Simulation summary

According to r²SCAN+rVV10, a (110)-oriented rock-salt SrTe surface (SrTe-terminated, with SrTe beneath, from the bulk band edges) has an electron affinity of 2.66 eV. Experiment gives SrTe (Fm-3m) an electron affinity of 2.4 eV (temperature dependence of conductivity and thermionic emission).

At the HSE06 hybrid DFT level, a (001)-oriented CaN2F2 surface (space group C2/m, monoclinic) (N-terminated, with N beneath, from the bulk band edges) shows an electron affinity of 1.81 eV.

At the r2SCAN meta-GGA level, a (0001)-oriented hexagonal InGaO3 surface (space group P6_3/mmc, hexagonal) (terminated by a half layer of GaO, with O beneath, from the bulk band edges) shows an electron affinity of 4.99 eV.

At the HSE06 hybrid DFT level, the (100) surface of Pb2O3 (lead oxide) (space group P2_1/c, monoclinic) (Pb-terminated, with O and O beneath, from the bulk band edges) shows an electron affinity of 3.96 eV.

According to r2SCAN meta-GGA, the (11-21) surface of CaMn2As2 (space group P-3m1) (ending in Mn over As, from the bulk band edges) has an electron affinity of 3.79 eV.

At the HSE06 hybrid DFT level, the (101) surface of Ag2PdF4 (space group I4/mmm) (ending in AgF2 over Pd, from the bulk band edges) shows an electron affinity of 4.15 eV.

According to r²SCAN+rVV10, the (100) surface of Ba2BiAlS5 (barium bismuth aluminum sulfide) (space group Pnma, orthorhombic) (S-terminated, with Bi beneath, from the bulk band edges) has an electron affinity of 3.41 eV.

According to r2SCAN meta-GGA, the (001) surface of KMgP (potassium magnesium phosphide) (space group P4/nmm, tetragonal) (K-terminated, with P beneath, from the bulk band edges) has an electron affinity of -0.31 eV.

At the r²SCAN+U+rVV10 level, a (105)-oriented Ca3Fe2O5Cl2 surface (space group I4/mmm, tetragonal) (terminated by a half layer of Ca, with O beneath, from the bulk band edges) shows an electron affinity of 2.14 eV.

According to HSE06 hybrid DFT, a (100)-oriented sulvanite-type Cu3VTe4 surface (terminated by a half layer of Cu, with 2 Te beneath, from the bulk band edges) has an electron affinity of 3.51 eV.

At the r²SCAN+rVV10 level, the (31-42) surface of NiSc7Br12 (nickel scandium bromide) (space group R-3, rhombohedral) (Sc-terminated, with NiSc5Br12 beneath, from the bulk band edges) shows an electron affinity of 3.43 eV.

At the r²SCAN+U level, the (001) surface of Ca2CoTeO6 (space group P21/c) (ending in half a plane of Ca2O2 over 2 O, from the bulk band edges) shows an electron affinity of 1.53 eV.

At the HSE06 hybrid DFT level, the (010) surface of YMgInTe3 (yttrium magnesium indium telluride) (space group Cmcm, orthorhombic) (In-terminated, with 2 Te beneath, from the bulk band edges) shows an electron affinity of 3.03 eV.

At the HSE06 hybrid DFT level, a (100)-oriented MgCl2·H2O surface (space group Pnma, orthorhombic) (Cl-terminated, with H beneath, from the bulk band edges) shows an electron affinity of 1.45 eV.

According to HSE06 hybrid DFT, a (110)-oriented stannite-type Cu2MnSnSe4 surface (Cu2Se2-terminated, with MnSnSe2 beneath, from the bulk band edges) has an electron affinity of 4.93 eV.

According to HSE06 hybrid DFT, the (110) surface of Cu2ZnSiTeSe3 (space group Cm) (ending in half a plane of Zn over Se, from the bulk band edges) has an electron affinity of 4.30 eV.

At the HSE06 hybrid DFT level, a (110)-oriented BaSi2O2N2 surface (space group Pbcn, orthorhombic) (SiN-terminated, with O beneath, from the bulk band edges) shows an electron affinity of 1.40 eV.

At the HSE06 hybrid DFT level, the (10-14) surface of Ba3Mn2IrO9 (barium manganese iridium oxide) (space group R-3m, rhombohedral) (terminated by a half layer of O, with Ba beneath, from the bulk band edges) shows an electron affinity of 3.54 eV.

According to r2SCAN meta-GGA, the (11-20) surface of AgBS2 (space group R3c) (ending in Ag over AgS, from the bulk band edges) has an electron affinity of 2.96 eV.

At the HSE06 hybrid DFT level, a (10-1)-oriented Gd(NO3)(OH)2 surface (space group P2_1, monoclinic) (terminated by a half layer of O, with N (out of NO), O (out of GdO), O, Gd (out of GdO), O (out of NO), H, H, a half layer of O and 2 O beneath, from the bulk band edges) shows an electron affinity of 3.86 eV.

According to HSE06 hybrid DFT, a (101)-oriented zircon-type ScVO4 surface (Sc-terminated, with 2 O beneath, from the bulk band edges) has an electron affinity of 3.42 eV.

At the HSE06 hybrid DFT level, the (010) surface of La3InO6 (space group Cmc21) (ending in 2 O over O and 3 La, from the bulk band edges) shows an electron affinity of 2.57 eV.

At the r2SCAN meta-GGA level, the (101) surface of Al2MoO6 (aluminum molybdenum oxide) (space group P4_2/mnm, tetragonal) (O-terminated, with Al, O, O and Mo beneath, from the bulk band edges) shows an electron affinity of 5.67 eV.

At the r2SCAN meta-GGA level, the (101) surface of Cu2InBSe4 (space group I-4) (ending in Cu over Se, from the bulk band edges) shows an electron affinity of 4.16 eV.